Computed values

PET-OMat-S (machine-learned potential) predicts that tetragonal Cu₂TlS₂ in I4/mmm has a volume of 20 Å³/atom. As measured, Cu2TlS2 (I4/mmm) has a volume of 19.09 Å³/atom (diffraction).
PET-MAD-S 1.6 (machine-learned potential) predicts that a sheet of Ta3Te2S4 has a formation energy of -0.9 eV/atom.
HSE06 predicts that the (11-20) surface of TlInS2-II in R-3m (7.7 Å film) has an ionization energy of 6.0 eV.
PBEsol predicts that the rock-salt magnesium sulfide(001) surface in Fm3̄m (15.5 Å thick) has an ionization energy of 5.5 eV.
r2SCAN gives the (11-20) surface of WN2 in P-6m2 (7.2 Å film) a work function of 3.8 eV.
MACE-MPA-0 (machine-learned potential) predicts that the (11-20) surface of GeSiCSn in R3m (7.5 Å film) has a surface energy of 0.9 J/m2.
PBEsol gives neutral antisite antimony on the boron sublattice in monoclinic In₂BSbAs₂ in Cm (periodic cell with 30 atoms) (remark: doubtful: the result may have an error that comes from the set-up or the analysis) a mean outward shift of the defect site's first shell of neighbours of 0.268 Å.
optB88-vdW gives monoclinic In₂Ga₂As₂SbP in Pm a volume of 28 Å³/atom.
PBEsol predicts that cubic vacancy-ordered double perovskite rubidium hexaiodostannate has a density of 4.635 g/cm³, a mean distance to the nearest neighbour of 3.129 Å, a lattice constant a of 11.46 Å and a mean distance from Rb to its 12 nearest neighbours of 4.053 Å. Measurements on it find a = 11.6 Å (K2PtCl6 type).
MACE-MPA-0 (machine-learned potential) predicts that a sheet of Al6Te3Se2S (remark: doubtful: the cell and its end members may not have kept one structure) has an energy of mixing from Al2TeSe and Al2TeS as such sheets of -2.826 meV/atom.
SevenNet-0 (machine-learned potential) predicts that a neutral interstitial hydrogen atom in rhombohedral Mg₂SSe in R3m (32-atom simulation cell, with respect to the elemental phases) has a formation energy of 1.5 eV.
PBE gives cubic Pb₄Se₃S in Pm3̄m a bulk modulus of 48 GPa.
PBE gives rhombohedral Ti₂CN in R3̄m a density of states within about 0.4 eV of the Fermi level of 0.324 states/eV per atom.
PBEsol gives copper replacing zinc in rock-salt zinc oxide (site fraction 1/16) a net spin moment of the cell of 0.999 μB and a largest spin moment on one atom of 0.558 μB.
PBE gives a neutral vacancy on the silicon sublattice in rhombohedral Ge₇Si in R3m (periodic cell with 32 atoms) a net spin moment of the cell of 0.064 μB and a largest spin moment on one atom of 0.004 μB.
RPBE gives the (001) surface of FeSi-type RuSi in P213 (7.0 Å film) a work function of 4.6 eV.